We ran LDA on willemite-II trisilicon tetranitride (remark: without LO-TO splitting) and found that its highest zone-center phonon frequency is 941 cm⁻¹. Measurements on Si3N4 (P63/m) find a highest zone-centre phonon of 1047 cm⁻¹ (Raman).

When Cd2CaP2 in P-3m1 is calculated with r²SCAN (remark: without LO-TO splitting), the highest zone-center phonon frequency is 257 cm⁻¹.

We ran rVV10 on ordered Sn0.5Ge0.5O in P4/nmm (+1.5% biaxial strain in the (001) plane, other dimensions held) (remark: without LO-TO splitting) and found that its highest zone-center phonon frequency is 491 cm⁻¹.

We ran PBE+D3(BJ) on RhRu3 in Pm-3m (remark: without LO-TO splitting) and found that its highest zone-center phonon frequency is 186 cm⁻¹.

We ran PBE on In3BN4 in Cmc21 (remark: without LO-TO splitting) and found that its highest zone-center phonon frequency is 706 cm⁻¹.

We ran PET-OMat-S (machine-learned potential) on Ru2CoPd in P4/mmm (remark: without LO-TO splitting) and found that its highest zone-center phonon frequency is 207 cm⁻¹.

When Ni4Al2BiSb in Pm is calculated with PET-OMat-S (machine-learned potential) (remark: without LO-TO splitting), the highest zone-center phonon frequency is 315 cm⁻¹.

When PbSiGe2 in P-4m2 (on the lattice of SnSiGe2) is calculated with PET-OMat-S (machine-learned potential) (remark: without LO-TO splitting), the highest zone-center phonon frequency is 356 cm⁻¹.

When ZrTiO4 in Cmmm (+3% shear strain between [100] and [010]) is calculated with PBEsol (remark: without LO-TO splitting), the highest zone-center phonon frequency is 783 cm⁻¹. Measurements on unstrained ZrTiO4 (zirconium titanate, Zr/Ti disordered, Pbcn) find a highest zone-centre phonon of 790 cm⁻¹ (powder, Raman spectroscopy).

When Th2Ag in I4/mcm is calculated with r²SCAN (remark: without LO-TO splitting), the highest zone-center phonon frequency is 149 cm⁻¹.

We ran PBE+D3(BJ) on Janus SnSSe (+3.6% uniaxial strain along [11-20], other dimensions held) (remark: without LO-TO splitting) and found that its highest zone-center phonon frequency is 294 cm⁻¹.

We ran rigid-ion Morse (force field) on ordered Mg2Sn0.5Si0.5O4 in F-43m (remark: without LO-TO splitting) and found that its highest zone-center phonon frequency is 894 cm⁻¹.

When ordered InGa0.5Al0.5S3 in P-6m2 is calculated with SevenNet-l3i5 (machine-learned potential) (remark: without LO-TO splitting), the highest zone-center phonon frequency is 420 cm⁻¹.

We ran PET-OMat-S (machine-learned potential) on ordered Hf0.5Zr0.5O2 in P-4m2 (remark: without LO-TO splitting) and found that its highest zone-center phonon frequency is 639 cm⁻¹.

We ran PET-OMat-S (machine-learned potential) on ZnTa2Ge in Pmmm (remark: without LO-TO splitting) and found that its highest zone-center phonon frequency is 226 cm⁻¹.

We ran Tersoff (force field) on ordered Si0.5Ge0.5 in Pmma (-3% biaxial strain in the (100) plane) (remark: without LO-TO splitting) and found that its highest zone-center phonon frequency is 531 cm⁻¹. As measured, Si0.5Ge0.5 (diamond-type random alloy, Fd-3m) has a highest zone-centre phonon of 490 cm⁻¹ (film, 300 K, Raman scattering).

We ran PET-MAD-S 1.6 (machine-learned potential) on Ti4AlN3 in P63/mmc (remark: without LO-TO splitting) and found that its highest zone-center phonon frequency is 594 cm⁻¹. In the lab, Ti4AlN3 (P63/mmc) shows a highest zone-centre phonon of 596 cm⁻¹ (highest Raman-active mode, E1g, Raman spectroscopy).

We ran PBEsol on Ba3BPO3 in P63/mmc (-1% biaxial strain in the (0001) plane) (remark: without LO-TO splitting) and found that its highest zone-center phonon frequency is 1199 cm⁻¹.

When alpha-gallium sesquioxide is calculated with PBEsol (remark: without LO-TO splitting), the highest zone-center phonon frequency is 672 cm⁻¹. Experiment gives Ga2O3 (corundum, R-3c) a highest zone-centre phonon of 686.7 cm⁻¹ (film, Raman scattering).

When AlSc2N3 in P-3m1 (+0.8% uniaxial strain along [0001]) is calculated with PBEsol (remark: without LO-TO splitting), the highest zone-center phonon frequency is 694 cm⁻¹.

When a sheet of MoSTe is calculated with AM05 (remark: without LO-TO splitting), the highest zone-center phonon frequency is 413 cm⁻¹.

When SnF2Br2 in Cmmm is calculated with rVV10 (remark: without LO-TO splitting), the highest zone-center phonon frequency is 397 cm⁻¹.

We ran PBEsol on LiInO2 in I41/amd (+2.4% biaxial strain in the (001) plane, other dimensions held) (remark: without LO-TO splitting) and found that its highest zone-center phonon frequency is 486 cm⁻¹.

We ran SevenNet-l3i5 (machine-learned potential) on GeSc2Se2Te2 in R-3m (remark: without LO-TO splitting) and found that its highest zone-center phonon frequency is 298 cm⁻¹.

We ran r²SCAN on Si2N2O in Cmc21 (-1% biaxial strain in the (010) plane) (remark: without LO-TO splitting) and found that its highest zone-center phonon frequency is 1097 cm⁻¹.

We ran SevenNet-l3i5 (machine-learned potential) on rutile tin(IV) oxide in P42/mnm (+2.4% biaxial strain in the (110) plane, other dimensions held) (remark: without LO-TO splitting) and found that its highest zone-center phonon frequency is 678 cm⁻¹. Measurements on unstrained SnO2 (rutile (cassiterite), P42/mnm) find a highest zone-centre phonon of 773 cm⁻¹ (Raman).

We ran PBE+D3(BJ) on 2H-plumbous iodide (-2.4% biaxial strain in the (0001) plane) (remark: without LO-TO splitting) and found that its highest zone-center phonon frequency is 118 cm⁻¹. In experiments on PbI2 (P-3m1), the highest zone-centre phonon is 93.97 cm⁻¹ (film, Raman spectroscopy).

When strontium disilicide (SrSi2) in P4132 (-4.5% biaxial strain in the (111) plane) is calculated with optB88-vdW (remark: without LO-TO splitting), the highest zone-center phonon frequency is 456 cm⁻¹.

We ran PBEsol on ordered AlP0.25As0.25Sb0.5 in P3m1 (remark: without LO-TO splitting) and found that its highest zone-center phonon frequency is 420 cm⁻¹.

We ran SevenNet-l3i5 (machine-learned potential) on NbHfPb2O6 in I4/m (remark: without LO-TO splitting) and found that its highest zone-center phonon frequency is 709 cm⁻¹.

When a sheet of NbWTe4 is calculated with PBE (remark: without LO-TO splitting), the highest zone-center phonon frequency is 260 cm⁻¹.

When Ag2Sc in I4/mmm (+1.5% uniaxial strain along [110]) is calculated with PBE (remark: without LO-TO splitting), the highest zone-center phonon frequency is 203 cm⁻¹.